Calculated properties

| Formula | Symmetry | measured | Theory | Result |
|---|---|---|---|---|
| AlCsO₆Si₂ | C222₁, orthorhombic | AlCsO6Si2 (I41/acd): volume 16.21 Å³/atom (diffraction) | r²SCAN | volume 16 Å³ per atom |
| Bi2Ti3As2O12 | R3 | - | r²SCAN | energy of formation -2.2 eV per atom |
| CaNa₂O₄Pb | P2/m, monoclinic | - | GGA-PBEsol | Fröhlich coupling α of the electrons 1.44; binding of the electrons' large polaron 77.3 meV; electronic permittivity behind the polarons 4.33; static permittivity behind the polarons 13.8; mean energy of the longitudinal polar phonons 53 meV |
| SbPoCl | P63mc | - | HSE06+D3 | net moment 0.0 μB per atom |
| CaNi₂PSi | I4mm, tetragonal | - | r²SCAN | phonon-limited resistivity at 300 K along the best direction 18.48 μΩ cm; ratio of the highest to the lowest resistivity by direction 1.54; phonon-limited resistivity at 77 K by Ziman's formula in r2SCAN 3.02 μΩ cm; rise of the phonon-limited resistivity with temperature at 300 K in r2SCAN 0.385 % per K; Drude lifetime of the electrons at 300 K in r2SCAN 10.5 fs; plasma energy in r2SCAN 4.39 eV |
| AlAuGa | F4̄3m, cubic | - | r²SCAN | width of the hyperbolic range of photon energy 0.00 eV; chroma C* 25; lightness L* 68; redness a* 22; yellowness b* -13; least plasma energy over polarisations 8.00 eV |
| Nb₂O₅ | P1, triclinic | Nb2O5 (B, C2/c): refractive index 2.64 (at 632.8 nm) | r²SCAN, of the electrons alone, at long wavelengths | refractive index 2.145; birefringence 0.129 |
| AgHg | P6̄m2, hexagonal | - | r²SCAN | net moment 0.0 μB per atom |
| Bi₂O₃ | P3̄m1, trigonal | Bi2O3 (monoclinic, P21/c): formation enthalpy -574 kJ/mol (298 K) | r²SCAN | energy of formation -1.1 eV per atom |
| Hg2Ge2O5 | C2 | - | HSE | calculated least direct gap 3.97 eV |
| chalcopyrite AgGaTe₂ | - | - | r²SCAN+rVV10 | density-of-states mass of the electrons 0.09 mₑ; electron mass in the lightest direction 0.09 mₑ; electron mass in the heaviest direction 0.10 mₑ; electrons' distance to the next band at their edge 1.38 eV; density-of-states mass of the holes 0.43 mₑ; hole mass in the lightest direction 0.26 mₑ |
| K2ZnSnSe4 | I-4 | - | r²SCAN+rVV10 | calculated band gap 1.8 eV |
| GePtSe | P2₁3, cubic | - | r²SCAN+rVV10 | density-of-states mass of the electrons 2.43 mₑ; electron mass in the lightest direction 0.67 mₑ; electron mass in the heaviest direction 0.67 mₑ; electrons' distance to the next band at their edge 0.13 eV; density-of-states mass of the holes 1.75 mₑ; hole mass in the lightest direction 0.30 mₑ |
| GeZr | Fm3̄m, cubic | - | GGA-PBEsol | volume 20 Å³ per atom |
| ScSn₂Zr₅ | I4/mmm, tetragonal | - | PBEsol, Reuss's bound at 300 K | Reuss bulk modulus at 300 K by PBEsol 99.8 GPa |
| BaPd2Sn2 | P4/nmm | - | GGA-PBEsol | energy of formation -0.7 eV per atom |
| CCsNO | Ima2, orthorhombic | - | r²SCAN | net moment 0.0 μB per atom |
| NiMnIn2O6 | P21/c | - | r²SCAN+U | density-of-states mass of the electrons 1.55 mₑ; electrons' least distance to the next band, among the states near their edge 0.18 eV; electron mass in the lightest direction 1.04 mₑ; electron mass in the heaviest direction 3.14 mₑ; electrons' distance to the next band at their edge 0.51 eV; density-of-states mass of the holes 1.46 mₑ |
| Ga₂Ir₂LaRh | Cmmm, orthorhombic | - | r²SCAN | density 12.02 g/cm³; energy above competing phases -6 meV/atom; states at Fermi level 0.55 per eV per atom |
| Na2Ba3Te2F4 | I4/mmm | - | r²SCAN+rVV10 | energy of formation -3.0 eV per atom |
| AgI₂ | P2₁/c, monoclinic | - | r²SCAN+rVV10 | volume 37 Å³ per atom |
| ClFSn | Pnma, orthorhombic | - | r²SCAN+rVV10 | Debye mean of the sound speeds 1.76 km/s; highest sound speed in any direction 3.94 km/s; lowest sound speed in any direction 1.05 km/s; acoustic impedance of a polycrystal 12.6 MRayl; least lattice thermal conductivity at 300 K by Cahill's model 0.43 W/(m K) |
| Be₂C₂Mo | P6₃/mmc, hexagonal | - | r²SCAN | density 5.68 g/cm³; cohesive energy 5.93 eV/atom; states at Fermi level 0.009 per eV per atom |
| PrPtSb | P63mc | - | r²SCAN | energy of formation -1.3 eV per atom |